{"formula": "Ru₂Y₂Zn", "sg": "Immm, orthorhombic", "case": "[010], [100] shear strain component = +1.2%", "xc": "r2SCAN meta-GGA", "electronic density of states near the Fermi level (within about 0.2 eV) [states/eV per atom]": 0.811, "E_strained − E_unstrained [meV/atom]": 0.379, "shear stress component [GPa]": 0.518}
{"formula": "CaSn₃Te₄", "sg": "Pm3̄m, cubic", "xc": "DFT (PBEsol)", "Hill-averaged shear modulus G_H [GPa]": 25.94, "polycrystalline Young's modulus (Hill) [GPa]": 65.81, "highest Gamma-point phonon wavenumber of the calculated cell [cm^-1]": 171.7, "ν_VRH": 0.269, "polycrystalline P-wave velocity [km/s]": 3.680, "transverse wave speed c_T in a polycrystalline solid [km/s]": 2.070}
{"formula": "zinc-blende AsGa", "case": "+1% (110) biaxial strain", "lab value": "unstrained AsGa (F-43m): volume 22.59 Å³/atom (diffraction)", "xc": "r2SCAN meta-GGA", "atomic volume [A^3/atom]": 23.1}
{"formula": "Ge3Si5", "sg": "P-43m", "xc": "HSE06 hybrid DFT", "remark": "doubtful: it includes the strain energy of another functional's geometry", "formation energy from the elements [eV per atom]": 0.01}
{"formula": "BeMg₃S₂SeTe", "sg": "Cm, monoclinic", "xc": "r2SCAN meta-GGA", "atomic volume [A^3/atom]": 23.7}
{"formula": "Mg₂SSe₃Zn₂", "sg": "R3m, rhombohedral", "xc": "DFT (PBEsol)", "remark": "without LO-TO splitting", "top zone-centre optical mode [cm^-1]": 369}
{"formula": "AsBiMg₂Sb₂Sr₄", "sg": "Pm, monoclinic", "case": "using the Ba₄Mg₂BiAsSb₂ cell parameters", "xc": "HSE12s", "theoretical minimum direct band gap [eV]": 1.325}
{"formula": "CuKMgSe₂", "sg": "P2/c, monoclinic", "xc": "r2SCAN meta-GGA", "atomic volume [A^3/atom]": 26.4}
{"formula": "Al₂In₃P₂Sb₃", "sg": "R3m, rhombohedral", "xc": "MACE-MPA-0+D3(BJ) (machine-learned potential)", "atomic volume [A^3/atom]": 27.9}
{"formula": "HfSb2", "sg": "I4/mmm", "xc": "optB88-vdW", "(ρλ)_ab [10⁻¹⁶ Ω m²]": 12.73, "ρλ along the c-axis [10⁻¹⁶ Ω m²]": 9.958}
{"formula": "GaO₃Sc", "sg": "R3̄, rhombohedral", "xc": "PET-MAD-S 1.6 (machine-learned potential)", "atomic volume [A^3/atom]": 10.7}
{"formula": "Ca₄O₅Zn", "sg": "I4, tetragonal", "xc": "DFT (PBEsol)", "lowest optical phonon frequency at Γ (imaginary shown as negative) [cm^-1]": 101.8, "average high-frequency dielectric constant": 4.157, "directionally averaged long-wavelength refractive index": 2.039, "birefringence (n_e − n_o)": -0.009}